Within PBEsol, L12 Pt3Ag in No. 221 (remark: without LO-TO splitting) is found to have a top optical phonon of 206 cm-1.

A sheet of SnSSe (-1.6% biaxial strain in its plane) was studied in PET-MAD-S 1.6 (machine-learned potential) (remark: without LO-TO splitting), where its top optical phonon equals 342 cm-1.

In experiments on ZnIn2Se4 (I-4), the smallest direct gap is 1.82 eV (thiogallate, 300 K, optical). defect chalcopyrite ZnIn2Se4 was studied in HSE06, where its computed smallest direct gap equals 1.839 eV.

Within PBEsol, NaCd3 intermetallic in No. 221 is found to have a density of states within about 0.2 eV of the Fermi level of 0.355 states/eV per atom, a shear modulus (Hill average) of 13.54 GPa, a Young's modulus (Hill average) of 36.37 GPa, an elastic constant C11 of 50.54 GPa, an elastic constant C12 of 32.57 GPa and an elastic constant C44 of 17.82 GPa.

Within PET-OMat-S+D3(BJ) (machine-learned potential), ordered CdS0.6Se0.2Te0.2 in No. 44 is found to have a lowest optical phonon at the zone centre (negative if imaginary) of 25.82 cm⁻¹.

CsKMgSe2 in P-4m2 was studied in LDA, where its energy of formation equals -0.8 eV/atom.

Ag2PbAsI in P3m1 (+0.75% biaxial strain in the (0001) plane) was studied in MACE-MPA-0 (machine-learned potential), where its lowest optical phonon at the zone centre (negative if imaginary) equals 21.77 cm⁻¹.

the chromium iron silicide CrFeSi in No. 11 was studied in PBE, where its volume equals 12 Å³/atom.

Within r2SCAN+rVV10, S1 Se1 Zr1 in No. 12 (fixed SnSSe cell) (remark: doubtful) is found to have a mean electron mass of 0.57 m_e.

Ru2Ni3Zn intermetallic in No. 123 (fixed Fe2Ni3Zn cell) was studied in vdW-DF2, where its density of states within about 0.4 eV of the Fermi level equals 0.997 states/eV per atom.

CdHgSe2 in R3m (-3% biaxial strain in the (0001) plane) was studied in HSEsol, where its computed smallest direct gap equals 0.391 eV.

In the lab, unstrained AlSb (F-43m) shows a highest zone-centre phonon of 319 cm⁻¹ (infrared reststrahlen reflectivity). wurtzite AlSb (ε_biax = -0.75% in the (0001) plane) was studied in PBEsol (remark: without LO-TO splitting), where its top optical phonon equals 322 cm-1.

Within WC, the yttrium scandium nitride YScN2 in No. 123 (under +5.4% shear between [001] and [110]) (remark: without LO-TO splitting) is found to have a top optical phonon of 525 cm-1.

RuIr intermetallic in No. 123 (under +2.25% shear between [001] and [110]) was studied in PBEsol, where its lowest optical phonon at the zone centre (negative if imaginary) equals 143.2 cm⁻¹.

FeCoNi intermetallic in No. 156 (-3% uniaxial strain parallel to [0001]) was studied in PBEsol, where its mean transverse strain equals 0.841 %.

Within PBE, PbGe4SiN8 in C2/m is found to have a volume of 11 Å³/atom.

Within PBE, ScFe4Ni5Al2 intermetallic in No. 123 is found to have a net moment of 0.9 μB/atom.

Within PBE, zinc-blende SiGe in F-43m is found to have a computed smallest direct gap of 1.283 eV.

the lutetium telluride LuTe in No. 225 (fixed LuSe cell) was studied in PBE (remark: without LO-TO splitting), where its top optical phonon equals 208 cm-1.

Experiment gives Li2PdO2 (Immm) a volume of 10.41 Å³/atom (diffraction). Within r2SCAN, the lithium palladium oxide Li2PdO2 in No. 71 is found to have a volume of 10 Å³/atom.

Within PBE, TaNiAl2 intermetallic in No. 139 is found to have a density of states within about 0.2 eV of the Fermi level of 0.884 states/eV per atom and a mean Fermi velocity of 2.546 10⁵ m/s.

Within PBE, Al3 As1 P2 in No. 9 is found to have a computed smallest direct gap of 1.697 eV.

Within SevenNet-l3i5 (machine-learned potential), the barium titanium ruthenium oxide Ba2TiRuO6 in No. 225 (starting from the I4/m structure) is found to have an energy relative to the Fm-3m structure of 0.00 meV/atom.

Within MACE-MPA-0 (machine-learned potential), Ge3Sc2Se3Te3 in C2/m is found to have a volume of 26 Å³/atom.